[GGA-PBEsol] Hf4NiP (space group P4/mcc): calculated band gap = 0.00 eV
[HSE] antiperovskite Ti3InN, (111)-plane biaxial strain: +1.2%: calculated band gap = 0.00 eV
[AM05] chalcopyrite copper indium telluride, (001)-plane biaxial strain: +2%: calculated band gap = 0.00 eV [experimental value: unstrained CuInTe2 (I-42d): band gap = 0.96 eV]
[vdW-DF-C09] LaAuTiO4 (space group P4/nmm), under 9 GPa pressure: calculated band gap = 0.00 eV
[mBEEF] MoNi5Si6 (space group P4mm): calculated band gap = 0.00 eV
[HSE] IrIn2BiO8 (space group Cmmm), -1.6% biaxial strain in the (001) plane: calculated band gap = 1.38 eV
[HSE] CaGeTe2 (space group R-3m): calculated band gap = 2.10 eV
[HSE] HgSnBi2 (space group Pmmn): calculated band gap = 0.00 eV
[HSE] Zn3STe2 (space group P3m1): calculated band gap = 1.28 eV
[r²SCAN] SrAuIn (space group Pnma), (001)-plane biaxial strain: +1.5%: calculated band gap = 0.00 eV
[r²SCAN] Sr2MgSe3 (space group P-3m1), lattice parameters set to Sr2MgS3 values: calculated band gap = 2.28 eV
[HSEsol] C2H7N3O2 (space group P-1), under 2 GPa pressure: calculated band gap = 4.99 eV
[B1WC] GeH3F2NOS (space group P-1), at 0.5 GPa: calculated band gap = 6.85 eV
[GGA-PBEsol] ZnVAlO4 (space group Imma), FM state: calculated band gap = 0.00 eV
[HSE] Fr3YLu2S6 (space group C2/m), under 1 GPa pressure: calculated band gap = 2.95 eV
[PBE0] sodium bismuth titanate (NaBiTi2O6) (space group Cmm2), lattice parameters set to NaBiSn2O6 values: calculated band gap = 4.44 eV [experimental value: unstrained NaBiTi2O6 (alloy, R3c): band gap = 3.26 eV (diffuse reflectance)]
[r2SCAN50] ScGa2YN4 (space group Pmm2): calculated band gap = 5.24 eV
[r²SCAN] spinel GeFe2O4, -3% biaxial (111) strain at constant perpendicular cell length: calculated band gap = 0.00 eV [experimental value: unstrained GeFe2O4 (spinel, Fd-3m): optical gap = 2.3 eV (single crystal, approximate, optical absorption edge)]
[GGA-PBEsol] Fe2WCSn (space group P4/mmm), (001)-plane biaxial strain: -1%: calculated band gap = 0.00 eV
[HSE06+D3(BJ)] C8H7SbTe2 (space group P21), -1.5% biaxial strain in the (001) plane: calculated band gap = 1.01 eV
[HSE] Zr2Ti2Ru3N7 (space group R3m), -1.5% biaxial (0001) strain at constant perpendicular cell length: calculated band gap = 0.00 eV
[HSE] WAlO4 (space group Cmmm), +0.75% [010] uniaxial strain: calculated band gap = 0.00 eV
[evGW@r2SCAN] cadmium iodide (CdI2) (space group R-3m): calculated band gap = 3.96 eV [experimental value: CdI2 (phase not stated): band gap = 3.48 eV]
[LDA] SnIBr2 (space group C2/m): calculated band gap = 1.76 eV